According to SCAN, ZrMoC2 (R-3m) (remark: doubtful: it includes the strain energy of another functional's geometry) has an energy of formation of -0.50 eV per atom.

According to PBE+D3(BJ), BiSbSeTe2 (P21/m) (-1.2% uniaxial strain along [100]) has a lattice constant a of 7.268 Å, a lattice constant b of 4.257 Å, a lattice constant c of 10.17 Å, a density of 7.209 g/cm³, a mean distance to the nearest neighbour of 2.985 Å and a shortest distance from Te to its first shell of neighbours of 2.944 Å.

At the HSE06@PBE level, HgZn3S4 (Pm) (+3% biaxial strain in the (010) plane, other dimensions held) shows a computed band gap of 1.85 eV.

At the PBEsol level, Se (Pmma) (+1.2% biaxial strain in the (100) plane) shows a volume of 22.0 Å³ per atom. When unstrained Se (P21/c) is measured, the volume is 30.28 Å³/atom (diffraction).

According to GW (G0W0 from PBEsol), GaAlN2 (P3m1) has a computed smallest direct gap of 4.298 eV.

At the PBE+D3(BJ) level, rock-salt LiH (+3% uniaxial strain along [110], other dimensions held) shows a computed smallest direct gap of 2.896 eV.

At the BLYP+U level, MgMnF4 (Cmmm) (+1% uniaxial strain along [010]) shows a largest spin moment on one atom of 4.693 μB.

According to revPBE, SnSiO4 (F-43m) has a bulk modulus of 95 GPa.

At the LAK level, MgZn3O4 (Pmm2) shows a mean electron mass of 0.26 electron masses.

According to r2SCAN, Lu2GaAlO6 (R3) (on the lattice of In2GaAlO6) has a computed smallest direct gap of 4.254 eV.

According to MACE-MPA-0 (machine-learned potential), Na2MgCd (P63/mmc) has a bulk modulus of 19 GPa.

At the SCAN level, NaLiTe2 (P63/mmc) (on the lattice of NaLiSe2) shows a computed smallest direct gap of 0.690 eV.